Calculated properties

We ran PBEsol+U+SOC on HoVO4 (I41/amd) and found that its theoretical band gap is 3.1 eV. Measurements on it find a band gap of 3.79 eV (optical absorption).
We ran SG4 on the (010) facet of orthorhombic ScZrZn3 (Cmcm, #63) (12.7 Å film) and found that its work function is 3.1 eV.
When In4GaAs2Sb3 (Imm2) is calculated with PET-OMat-S (machine-learned potential), the volume is 32 Å³ per atom.
We ran DFT (r2SCAN) on La2Ni (C2/m) (remark: doubtful: it relaxed to a cell whose proportions differ from the given one's by over 8%) and found that its elastic Debye temperature is 148.3 K.
When Pt substituting for Au in CaY2Au2CuIn3 (Cm) (1 in 6) is calculated with SOGGA11, the density of states within about 0.4 eV of the Fermi level is 0.487 states/eV per atom.
We ran PET-OMat-S (machine-learned potential) on tetragonal BSiGeP (P-4, #81) and found that its energy of formation is -0.1 eV per atom.
We ran DFT (r2SCAN) on trirutile-type MgBi2O6 and found that its volume is 13 Å³ per atom.
We ran hybrid DFT (HSE06) on neutral Hf_Sc in tetragonal ScHfPt6 (P4/mmm, #123) (32-atom cell) and found that its density of states within about 0.4 eV of the Fermi level is 0.308 states/eV per atom.
We ran DFT (PBEsol) on Ti substituting for Sc (site 1 of 2) in ScGaO3 (R3) (1 in 8) and found that its theoretical widest gap near the Fermi level is 3.614 eV and its theoretical gap between filled and empty levels is 0.244 eV.
We ran hybrid DFT (HSE06) on Zr2AuAl2 (P4/mbm) and found that its density of states within about 0.2 eV of the Fermi level is 0.229 states/eV per atom.
We ran hybrid DFT (HSE06) on the (0001) facet of hcp calcium (P6_3/mmc, #194) (9.6 Å film) and found that its theoretical band gap is 0.0 eV. Measurements on bulk Ca (fcc, Fm-3m) find a band gap of 0 eV (a metal, no gap).
We ran MACE-MPA-0+D3(BJ) (machine-learned potential) on a neutral Li interstitial in YGe2TaO8 (I-4) (24-atom cell, from the pure elements) and found that its defect formation energy is -1.1 eV.
When trigonal Ti9Zn3CN2 (P-3m1, #164) is calculated with DFT (LDA) (remark: doubtful: it includes the strain energy of another functional's geometry), the energy of formation is -0.9 eV per atom.
When the (110) facet of triclinic BaSr2CrF8 (P-1, #2) (7.1 Å film) is calculated with DFT (r2SCAN), the largest spin moment on one atom is 3.260 μB.
We ran DFT (r2SCAN) on Se_Te (next to 3 Sc) in monoclinic BaScCuTe3 (P2_1/m, #11) (1 in 18) and found that its theoretical widest gap near the Fermi level is 0.357 eV and its theoretical gap between filled and empty levels is 0.357 eV.
We ran r2SCAN+SOC on Pb_Mg in tetragonal MgC2 (magnesium acetylide) (P4_2/mnm, #136) (1 in 16) and found that its theoretical widest gap near the Fermi level is 1.505 eV and its theoretical gap between filled and empty levels is 1.505 eV.